Calculated properties

orthorhombic MnFe2Co4Ni5 (Pmmm, No. 47) by PET-OMat-S (machine-learned potential) => shear modulus (Hill average) 84.92 GPa, Young's modulus (Hill average) 218.2 GPa, Poisson's ratio (Hill average) 0.285
rhombohedral ordered Hg0.5Zn0.5Te (R3m, No. 160), (11-20) facet, 4.5 Å thick film by revPBE => ionization potential 5.22 eV
L10 FePt (P4/mmm) by WC => density of states within about 0.2 eV of the Fermi level 0.628 states/eV per atom, mean Fermi velocity 5.319 10⁵ m/s, spin polarisation near the Fermi level -39.79 %, largest spin moment on one atom 2.892 μB [experiment: ordered moment = 2.8 μB (for Fe, by neutron diffraction, on a bulk sample)]
orthorhombic MnCoB4 (Pmm2, No. 25), substitutional aluminum on the cobalt site, 1/4 substitution by PBEsol => substitution energy 1.92 eV
vacancy-ordered double perovskite Cs2PtBr6 (Fm-3m), (110) surface, 15.0 Å film by r2SCAN => ionization potential 6.65 eV
monoclinic In2GaAs3 (Cc, No. 9), (010) facet, 6.3 Å thick film by PBEsol => electron affinity 4.72 eV
rhombohedral GaS (R-3m, No. 166), substitutional chlorine on the sulfur site, +2.4% (0001) epitaxial strain, dopant fraction 1/32 by vdW-DF-cx (remark: doubtful: it includes the strain energy of another functional's geometry) => substitution energy 1.02 eV
Rb3Cr2Cl9 (P63/mmc), Re substituting for Cr, 1 in 4 by PBEsol => substitution energy 3.01 eV